Calculated properties

Formula, Space group, System, Functional, Remark, Result, expt.
CdHg3S2Se2, P3m1, -, Stillinger-Weber (force field), -, K0 58 GPa, -
ordered Ga0.5Al0.5As0.25Sb0.75, No. 160, biaxially strained by -1.5% in the (0001) plane, GGA-PBEsol, -, cell parameter a 4.206 Å; length of lattice vector c 42.12 Å; density ρ 4.890 g/cm³; avg. NN distance rNN 2.565 Å; shortest center-to-vertex distance in the As coordination polyhedron 2.461 Å; d_max from As to its first coordination shell 2.537 Å, -
B2 WMo, Pm-3m, +0.75% biaxial strain in the (001) plane, EAM (force field), without LO-TO splitting, ω_max(Γ) 193 cm-1, -
zinc-blende GaP, F-43m, -, RPBE+D4, -, computed energy band gap 1.64 eV, "band gap 2.25 eV (zincblende, 300 K)"
Mn2PBr, P3m1, -, rev-vdW-DF2, -, net magnetization 0.04 μB per atom, -
ilmenite-type LiNbO3, R-3, +1.2% biaxial strain in the (0001) plane, HSE06@PBE, -, computed energy band gap 5.89 eV, unstrained LiNbO3 (R3c): optical gap 3.79 eV
ZnS, P63/mmc, -, GGA-PBEsol, -, E_form -0.54 eV/atom, "ZnS (F-43m): formation enthalpy -206.1 kJ/mol, or -1.068 eV/atom"
In3NPAs, No. 156, -, WC, -, average DOS within approximately ±0.2 eV of the Fermi level 0.123 states/eV per atom, -
Ga2AlN3, No. 186, -, MACE-MPA-0 (machine-learned potential), without LO-TO splitting, ω_max(Γ) 762 cm-1, -
CdIn2HfO6, No. 187, -, GGA-PBE, -, average DOS within approximately ±0.2 eV of the Fermi level 0.106 states/eV per atom, -
CdZn2SSe2, No. 8, uniaxial strain ε = +1% along [100], GGA-PBE, -, d_max from Cd to its first coordination shell 2.677 Å; mean ε_trans -0.267 %, -
RbLaHf2S6, No. 123, -, SevenNet-l3i5 (machine-learned potential), -, lowest optical-branch frequency at the BZ center (negative for an imaginary mode) -86.77 cm-1, -
Nb4AlSiC2, No. 6, at a pressure of 20 GPa, PET-OMAD-S (machine-learned potential), -, average volume per atom 12.6 A^3/atom, -
HfTaCSi, P4/mmm, -, MACE-MPA-0 (machine-learned potential), -, E_form -0.24 eV/atom, -
SiSbAsO7, No. 173, "(11-20) in-plane biaxial strain of +2.4%, no out-of-plane cell relaxation", PET-MAD-S 1.6 (machine-learned potential), -, strain energy 8.894 meV per atom; avg. in-plane stress (+ = tension) 4.205 GPa, -
ordered InSe0.75S0.25, No. 8, biaxially strained by -1.5% in the (100) plane, PBE+D3(BJ), -, electron effective mass 0.10 mₑ, -
monoclinic NaOH, No. 11, "(001) in-plane biaxial strain of +2%, no out-of-plane cell relaxation", GGA-PBEsol, -, strain energy 2.176 meV per atom; avg. in-plane stress (+ = tension) 1.987 GPa, -
ordered WSe1.25S0.75, No. 8, -, HSE06+D3(BJ), -, computed Eg^dir 1.841 eV, -
Ta3W3C2N, No. 143, -, DFT-LDA, doubtful: it includes the strain energy of another functional's geometry, E_form -0.58 eV/atom, -
ZrCu, Pm-3m, -, GGA-PBE, -, average volume per atom 17.4 A^3/atom, -
Ge3Si2C, No. 119, -, r²SCAN, without LO-TO splitting, ω_max(Γ) 551 cm-1, -
ordered Sn0.5Si0.25Ge0.25O2, No. 71, -, rigid-ion Morse (force field), -, lowest optical-branch frequency at the BZ center (negative for an imaginary mode) -78.42 cm-1, -
CdMnS2, No. 160, -, GGA-PBEsol, not the ground state, electron effective mass 0.08 mₑ, -
ordered Sn0.25Ge0.75O2, No. 3, uniaxial strain ε = -2% along [001], optB88-vdW, -, "strain energy 3.573 meV per atom; uniaxial stress (+ tensile, − compressive) -5.610 GPa", -
ordered Li3P0.5As0.5, No. 187, biaxially strained by +3% in the (10-10) plane, GW (G₀W₀@PBE), -, computed energy band gap 1.33 eV, -
GaAlO3, No. 221, -, GGA-PBEsol, -, average DOS within approximately ±0.2 eV of the Fermi level 0.409 states/eV per atom; polycrystalline shear modulus in the Voigt-Reuss-Hill approximation 71.96 GPa; Hill-averaged Young's modulus 191.0 GPa; elastic modulus C11 294.9 GPa; elastic modulus C12 128.7 GPa; elastic modulus C44 65.37 GPa, -
ordered In0.5Al0.5P0.5As0.5, No. 156, -, DFT-LDA, -, computed energy band gap 0.68 eV, -
Ce3Al, No. 194, -, GGA-PBE, -, computed energy band gap 0.00 eV, "band gap 0 eV (α, Ni3Sn type, a metal, no gap)"
SnGeSiS6, No. 9, at a pressure of 1 GPa, PBE0@PBE, -, computed Eg^dir 3.531 eV, -
Fe4Co3Ni, No. 139, biaxially strained by -2.4% in the (100) plane, EAM (force field), -, average volume per atom 11.1 A^3/atom, -
MgGeO2, No. 99, -, rev-vdW-DF2, -, electron effective mass 0.60 mₑ, -
PdNiSi2, No. 31, -, GGA-PBEsol, -, average volume per atom 13.3 A^3/atom, -